Q: What does MACE-MPA-0 (machine-learned potential) give for TiTe5 [Cmmm]?
A: The minimum optical phonon frequency ω_min at the Γ point (imaginary modes negative) is -40.83 cm^-1.

When Ar (solid, Fm-3m) is measured, the band gap is 14.16 eV.
Task: estimate the TASK result for bcc Ar.
Answer: calculated min. direct gap 13.17 eV

Task: estimate the r²SCAN result for W4BC [P2/c] (ε_biax = -0.75% in the (100) plane).
Answer: average volume per atom 13 Å^3/atom

In the lab, BaTi2O5 (C2) shows an optical gap of 3.4 eV (roughly, at an unstated temperature, from the optical absorption edge, on a single crystal).
Q: What does r2SCANh give for BaTi2O5 [C2/m] (remark: doubtful: the cells may differ in a second way, such as a distortion that only some of them made, so their differences needn't come from the stated change)?
A: The calculated Eg is 3.1 eV.

Task: estimate the r²SCAN result for FeCa2O3Cl [P4/nmm].
Answer: net magnetic moment μ 0.7 Bohr magnetons per atom

Q: What does PBEsol give for TiLiNO [Pmmn]?
A: The direction-averaged hole mass mh (harmonic mean) is 0.368 m₀, the G_VRH is 111.7 GPa, the Young's modulus (Voigt–Reuss–Hill average) is 270.0 GPa, the Poisson's ratio (Hill) is 0.208 and the polycrystalline longitudinal sound velocity is 8.790 km s⁻¹.

Q: What does HISS give for C4H6N2S2Pb [Pmmn]?
A: The calculated Eg is 4.5 eV.

Q: What does SevenNet-l3i5 (machine-learned potential) give for Cd2Ge2PBi2As [P1] (P1 atomic arrangement with 67% mixed pairs) (remark: doubtful: it relaxed to a cell whose proportions differ from the given one's by over 8%)?
A: The average volume per atom is 30 Å^3/atom.

Task: estimate the TPSS result for Zn4CsAs3 [P4/mmm].
Answer: calculated Eg 0.0 eV

Q: What does LDA give for ordered GeSe0.25Te0.75 [Pmc21] (+3% equibiaxial strain in (001), other strain components zero)?
A: The calculated min. direct gap is 0.437 eV.

Q: What does EAM (force field) give for MoTi3 [Imma] (remark: doubtful: it relaxed to a cell whose proportions differ from the given one's by over 8%)?
A: The bulk elastic modulus is 136 GPa.

Q: What does rev-vdW-DF2 give for Sb10Te3 [R-3m]?
A: The ΔEf is 0.0 eV/atom.

Task: estimate the PET-OMat-S (machine-learned potential) result for NiAg2Ir [I4/mmm] (remark: without LO-TO splitting).
Answer: highest phonon wavenumber at q = 0 (without LO–TO splitting) 211 cm^-1

Q: What does AM05 give for ordered Hg0.6Zn0.4Se [Cm]?
A: The average volume per atom is 26 Å^3/atom.

Task: estimate the SCAN+rVV10 result for MgScIr4 [F-43m] (on the lattice of MgYIr4).
Answer: electronic density of states near the Fermi level (within about 0.2 eV) 0.894 states/eV per atom

Task: estimate the r²SCAN result for Lu2NBi [P4/nmm].
Answer: average volume per atom 22 Å^3/atom

Task: estimate the r²SCAN result for In12NiCo [I4/mmm] (ε_biax = -1.5% in the (110) plane).
Answer: electronic density of states near the Fermi level (within about 0.4 eV) 0.507 states/eV per atom and half-trace of the in-plane stress tensor (compression negative) -1.458 GPa

Task: estimate the HSE06 result for FeMnNi2 [Pmmm] (remark: doubtful: it includes the strain energy of another functional's geometry).
Answer: ΔEf 0.0 eV/atom

Q: What does r²SCAN give for Sn3GaIn4Zr8 [I4/mmm] (remark: doubtful)?
A: The electronic density of states near the Fermi level (within about 0.4 eV) is 0.554 states/eV per atom.

Q: What does PET-MAD-S 1.6 (machine-learned potential) give for BiSn2SbTe5 [P1]?
A: The average volume per atom is 35 Å^3/atom.

Q: What does HSE06 give for CsO2Cl [Cmcm] (ε_biax = +1.5% in the (100) plane)?
A: The average volume per atom is 25 Å^3/atom.

When C10H2I2O2S2 (P21/c) is measured, a = 4.168, b = 6.676 Å (single crystal, 93.1 K, single-crystal X-ray diffraction, on the paper's own axes).
Q: What does r2SCAN+D3(BJ) give for C10H2I2O2S2 [P21/c]?
A: The unit-cell parameter a is 4.168 Å, the length of lattice vector b is 6.621 Å, the lattice parameter c is 21.50 Å, the crystallographic density Dx is 2.686 g/cm³, the mean distance to the closest neighbouring atom is 1.394 Å and the angle β between the conventional lattice vectors a and c is 100.3 deg.

Task: estimate the rSCAN result for Al4CuCo2Ru [R-3m].
Answer: calculated Eg 0.0 eV

Task: estimate the r²SCAN result for Fe4As3PSe4 [P1] (P1 atomic arrangement with 40% mixed pairs).
Answer: ΔE relative to the P1 ordered structure (50% unlike pairs) -0.753 meV per atom